{"formula": "SrCa2Bi2", "sg": "P-3m1", "xc": "r2SCAN", "computed direct band gap [eV]": 1.496}
{"formula": "Ag2ScY", "sg": "Fm-3m", "xc": "vdW-DF3-opt2", "frequency of the lowest Γ-point optical mode (negative values denote imaginary frequencies) [cm⁻¹]": 70.87}
{"formula": "HfIn4Ta", "sg": "P4/mmm", "case": "(001)-plane biaxial strain: -1%", "xc": "PBEsol", "frequency of the lowest Γ-point optical mode (negative values denote imaginary frequencies) [cm⁻¹]": 62.26}
{"formula": "Nb2Ni2RuTi", "sg": "I4/mmm", "xc": "PET-OMat-S (machine-learned potential)", "remark": "doubtful: the cell and its end members may not have kept one structure", "formation energy referenced to the P4/mmm phases of TiNb2Ru3 and TiNb2Ni3 [meV/atom]": -1.936}
{"formula": "Pb3CdSe4", "sg": "C2/m", "xc": "HSE12", "computed band gap [eV]": 1.37}
{"formula": "antiperovskite OSnSr3", "xc": "r2SCAN", "lattice parameter a [Å]": 5.146, "ρ_calc [g/cc]": 4.844, "mean NN distance [Å]": 2.786, "observed": "a = 5.12 Å (perovskite type, X-ray diffraction), density 4.78 g/cm³ (perovskite type)"}
{"formula": "Pb3SiGe4", "sg": "Amm2", "xc": "MS-PBEl", "DOS within ~0.2 eV of EF [states/eV per atom]": 0.150}
{"formula": "GaGeTa4", "sg": "I422", "xc": "HSE06", "DOS within ~0.4 eV of EF [states/eV per atom]": 0.425, "maximum zone-centre vibrational frequency of the computational cell [cm⁻¹]": 310.3}
{"formula": "NiRuSc2", "sg": "P4/mmm", "case": "under 5 GPa pressure", "xc": "vdW-DF3-opt2", "computed band gap [eV]": 0.00}
{"formula": "TaSi", "sg": "Pnma", "case": "+0.5% uniaxial strain along [001]", "xc": "r2SCAN", "lattice parameter a [Å]": 6.397, "length of lattice vector b [Å]": 3.815, "lattice constant c [Å]": 4.976, "ρ_calc [g/cc]": 11.43, "mean NN distance [Å]": 2.499, "shortest Ta nearest-neighbour distance [Å]": 2.585}
{"formula": "Ca2Zn3", "sg": "P-3m1", "xc": "r2SCAN", "ΔEf [eV/atom]": -0.20}
{"formula": "Ca2Y4SO7", "sg": "R3m", "case": "on the lattice of Ca2In4SO7", "xc": "PBEsol", "remark": "without LO-TO splitting", "highest phonon wavenumber at q = 0 (without LO–TO splitting) [cm⁻¹]": 583}
{"formula": "ordered Sc0.25In0.5Al0.25N", "sg": "Cmmm", "case": "under 1.5 GPa pressure", "xc": "OFR2", "cell volume per atom [A^3/atom]": 11.2}
{"formula": "PbSiGe6", "sg": "I-4", "xc": "rMS-RPBEl", "remark": "doubtful: it includes the strain energy of another functional's geometry", "formation energy referenced to the I-42d phases of PbGe3 and SiGe3 [meV/atom]": 27.48}
{"formula": "AuHf3SnZr3", "sg": "R3", "xc": "PET-OMat-S (machine-learned potential)", "cell volume per atom [A^3/atom]": 21.3}
{"formula": "GaLiSe4Zn2", "sg": "I-42m", "xc": "PBEsol", "bulk modulus [GPa]": 52}
{"formula": "ordered In0.25Ga0.75P0.25Sb0.75", "sg": "Cm", "xc": "PBEsol", "cell volume per atom [A^3/atom]": 22.2}
{"formula": "Li2ScTlS2Se2", "sg": "P1", "case": "-2.25% uniaxial strain along [010], other dimensions held", "xc": "HSE06", "remark": "without LO-TO splitting", "highest phonon wavenumber at q = 0 (without LO–TO splitting) [cm⁻¹]": 368}
{"formula": "ordered AgInTe0.5Se1.5", "sg": "C2", "xc": "r2SCAN", "directionally averaged hole effective mass (harmonic mean) [m_0]": 0.157}
{"formula": "calcium magnesium silicide (CaMgSi)", "sg": "P6_3mc", "xc": "PET-OMAD-S (machine-learned potential)", "G_Hill [GPa]": 38.66, "VRH Young's modulus [GPa]": 90.91, "elastic modulus C11 [GPa]": 110.1, "elastic modulus C12 [GPa]": 38.02, "elastic modulus C13 [GPa]": 20.25, "elastic modulus C33 [GPa]": 64.19}
{"formula": "L12 CrPd3", "case": "[001] axis strained uniaxially by -1%", "xc": "LDA", "DOS within ~0.4 eV of EF [states/eV per atom]": 1.215, "largest atomic spin magnetic moment [μB]": 2.853}
{"formula": "AgAlCl3Br", "sg": "P1", "xc": "LDA", "directionally averaged hole effective mass (harmonic mean) [m_0]": 1.621, "G_Hill [GPa]": 5.19, "VRH Young's modulus [GPa]": 14.05, "Voigt-Reuss-Hill Poisson ratio ν_VRH": 0.353, "longitudinal sound velocity vl (polycrystalline) [km/s]": 2.569}
{"formula": "barium zinc tungstate (Ba2ZnWO6)", "sg": "Fm-3m", "case": "(110)-plane biaxial strain: +2.4%", "xc": "PET-OMAD-S (machine-learned potential)", "cell volume per atom [A^3/atom]": 13.7, "observed": "unstrained Ba2ZnWO6 (Fm-3m): volume 13.37 Å³/atom (diffraction)"}
{"formula": "CdMg2Ni3Zn2", "sg": "Immm", "xc": "HSE06", "frequency of the lowest Γ-point optical mode (negative values denote imaginary frequencies) [cm⁻¹]": 76.33}
{"formula": "AlBInP3", "sg": "Cm", "xc": "r2SCAN", "directionally averaged hole effective mass (harmonic mean) [m_0]": 0.290}
{"formula": "Br4CaGe", "sg": "C2/m", "xc": "r2SCAN", "electron effective mass [m_0]": 0.50}
{"formula": "HfPd3Zn2", "sg": "P4/mmm", "xc": "PBEsol", "ΔEf [eV/atom]": -0.60}
{"formula": "LiSr2AgAs2", "sg": "P-6m2", "xc": "HSE06", "electron effective mass [m_0]": 0.08}
{"formula": "Ca2HgI4", "sg": "R-3m", "xc": "rVV10", "ΔEf [eV/atom]": -1.67}
{"formula": "ordered Hf0.5Ti0.5GeO4", "sg": "Cm", "xc": "HSE03", "computed band gap [eV]": 4.33}
{"formula": "BiLiTe2", "sg": "R-3m", "xc": "TASK", "remark": "doubtful", "electron effective mass [m_0]": 0.30}
{"formula": "AgSc2Sn", "sg": "Fm-3m", "xc": "r²SCAN-L", "cell volume per atom [A^3/atom]": 21.1}